Q: What does MS2 give for dhcp La (P63/mmc)?
A: The effective isotropic shear modulus μ is 15.9 GPa, the E (polycrystalline average) is 39.2 GPa, the isotropic Poisson's ratio is 0.230, the C11 is 47.4 GPa, the C12 is 17.2 GPa and the C13 is 9.0 GPa.
As measured, La (P63/mmc) has a shear modulus of 14.9 GPa (dhcp), a Young's modulus of 37.7 GPa and a Poisson's ratio of 0.288 (derived from other measured elastic data).

Q: What does HSEsol give for uvarovite (Ca3Cr2O12Si3)?
A: The calculated E_g^dir is 5.34 eV.

Q: What does QSGW give for cubic magnesia (Fm-3m, cubic) (r²SCAN-relaxed geometry)?
A: The calculated band gap is 9.64 eV.
Measurements on it find a band gap of 7.5 eV (cubic).

Task: estimate the r2SCAN+D4 result for zinc-blende cadmium(II) telluride (F-43m, cubic).
Answer: mean atomic volume 34.8 Å³/atom
As measured, it has a volume of 34.01 Å³/atom (diffraction).

Task: estimate the G₀W₀@r2SCAN, plus r2SCAN's shift by spin-orbit coupling result for monoclinic Cl7Nb3Se5 (P21/m, monoclinic) (r2SCAN+rVV10 optimized structure).
Answer: calculated band gap 2.24 eV
As measured, Cl7Nb3Se5 (P21/m) has a band gap of 1.49 eV (monoclinic, 300 K).

Q: What does DFT (PBEsol) give for stannite Cu2CdSnSe4 (I-42m)?
A: The lattice parameter a is 5.804 Å and the lattice constant c is 11.407 Å.
When it is measured, a = 5.832 Å (tetragonal).

Task: estimate the r2SCAN+rVV10 result for orthorhombic H4Mg10O18Si3 (Pnn2, orthorhombic).
Answer: mean atomic volume 8.8 Å³/atom
As measured, it has a volume of 8.94 Å³/atom (diffraction).

Task: estimate the DFT (PBE) result for orthorhombic potassium triniobate (Cmcm, orthorhombic).
Answer: calculated band gap 2.64 eV
Experimentally, it has an optical gap of 3.7 eV (at an unstated temperature, on a powder).